Simulation summary

With GGA-PBE, we obtain for Pd (palladium) a cell volume per atom of 15.3 Å³ per atom. Experimentally, it has a volume of 14.71 Å³/atom (diffraction). With PET-OMAD-S (machine-learned potential), we obtain for In$_{5}$BN$_{6}$ (space group Cm, no. 8) a ΔE$_{f}$ of 0.01 eV per atom. Calculations on Fe8CuNi3 (space group P-3m1) with SevenNet-0 (machine-learned potential) yield a ΔE$_{f}$ of 0.03 eV per atom. Calculations on magnesium aluminum oxide spinel (space group Fd-3m, no. 227) with rigid-ion Morse (force field) yield a bulk modulus of 210 GPa. As measured, it has a bulk modulus of 202 GPa (spinel). Calculations on BiNiO$_{3}$ (bismuth nickelate) (space group R3c, no. 161) with GGA-PBEsol yield an electronic DOS in a window of about ±0.2 eV centered on the Fermi energy of 0.484 states/eV per atom. Calculations on PbCd2S3 (space group Cc) (P1 order) with RPBE yield an energy relative to the ordered Imm2 structure of 0.035 meV per atom. With r²SCAN, we obtain for Ba$_{3}$Hf$_{2}$TiO$_{9}$ (barium hafnium titanium oxide) (space group P4/mmm, no. 123) a cell volume per atom of 13.9 Å³ per atom. Calculations on ordered In$_{0.5}$Ga$_{0.5}$As$_{0.25}$P$_{0.75}$ (space group R3m, no. 160) with GGA-PBE yield a cell volume per atom of 24.3 Å³ per atom. With Stillinger-Weber (force field), we obtain for wurtzite zinc telluride (space group P6$_{3}$mc, no. 186) a Voigt–Reuss–Hill shear modulus of 20.11 GPa, a VRH Young's modulus of 53.35 GPa, an elastic constant C$_{11}$ of 79.44 GPa, an elastic constant C$_{12}$ of 38.50 GPa, an elastic constant C$_{13}$ of 35.95 GPa and an elastic constant C$_{33}$ of 81.79 GPa. In experiments on ZnTe (F-43m), the shear modulus is 23.5 GPa and the Young's modulus is 61 GPa (literature aggregate value). Calculations on SbNbO$_{4}$ (space group P2$_{1}$/c, no. 14) with HSE06@PBE yield a calculated bandgap of 3.45 eV. When SbNbO4 (Pna21) is measured, the band gap is 3.1 eV (powder, diffuse reflectance). With PBE+D3(BJ), we obtain for ordered Ga$_{0.5}$Al$_{0.5}$N (space group Pmn2$_{1}$, no. 31) a calculated bandgap of 2.90 eV. With PET-OMat-S (machine-learned potential), we obtain for ordered Mg$_{0.5}$Zn$_{0.5}$O (space group P3m1, no. 156) (uniaxially strained by -1.5% along [0001]) a cell volume per atom of 12.2 Å³ per atom. With GGA-PBEsol, we obtain for BaS (barium sulphide) (space group F-43m, no. 216) a ΔE$_{f}$ of -1.86 eV per atom. Experimentally, BaS (Fm-3m) has a formation enthalpy of -460 kJ/mol (298 K, tabulated standard enthalpy). Calculations on ZnSnPAs (space group I2$_{1}$2$_{1}$2$_{1}$, no. 24) with GGA-PBEsol yield a min. optical phonon freq. at Γ (imag. as negative) of 68.26 cm-1. Calculations on ordered Sc$_{0.5}$In$_{0.5}$N (space group Pmn2$_{1}$, no. 31) with MACE-MPA-0 (machine-learned potential) yield a bulk modulus of 121 GPa. Calculations on Hg$_{6}$S$_{2}$SeTe$_{3}$ (space group Cm, no. 8) with Stillinger-Weber (force field) yield a Voigt–Reuss–Hill shear modulus of 16.74 GPa and a VRH Young's modulus of 45.19 GPa. With GGA-PBE, we obtain for NbTi$_{3}$Si$_{2}$Ge$_{2}$ (space group Pmmm, no. 47) a calculated density of 5.767 g cm⁻³, a mean nearest-neighbour distance of 2.618 Å, a lattice constant a of 3.650 Å, a length of lattice vector b of 4.573 Å, a lattice constant c of 7.553 Å and a mean distance d$_{avg}$ of the 12 nearest atoms from the Nb site of 2.850 Å. With GGA-PBE, we obtain for AuCu2Sn (space group Amm2) (-1% biaxial strain in the (001) plane) a cell volume per atom of 16.5 Å³ per atom. Calculations on PbTiCSn (space group Pmm2, no. 25) with r²SCAN (remark: doubtful) yield a Fermi-surface average of v$_{F}$ of 4.281 10⁵ m/s. With optB88-vdW, we obtain for tetragonal SrSnO3 (space group I4/mcm) a cell volume per atom of 13.7 Å³ per atom. In the lab, SrSnO3 (Pnma) shows a volume of 13.07 Å³/atom (diffraction). With GGA-PBE, we obtain for the Ru-Pt compound Ru$_{3}$Pt (space group Pm-3m, no. 221) a cell volume per atom of 14.2 Å³ per atom. Calculations on ordered Ga$_{0.25}$Al$_{0.75}$N (space group P-43m, no. 215) with r²SCAN yield an orientationally averaged effective hole mass (harmonic average) of 0.640 m0. With HSE, we obtain for Pb2SSe (space group P4/nmm) (-1.5% biaxial strain in the (001) plane) a calculated lowest direct band-gap energy E$_{dir}$ of 0.714 eV. When unstrained PbS0.5Se0.5 (alloy, Fm-3m) is measured, the band gap is 0.33 eV (300 K). Calculations on cubic LaAlO3 (space group Pm-3m) (+3% biaxial strain in the (110) plane) with GGA-PBE yield a calculated lowest direct band-gap energy E$_{dir}$ of 3.230 eV. Measurements on unstrained LaAlO3 (perovskite, R-3c) find a band gap of 5.6 eV.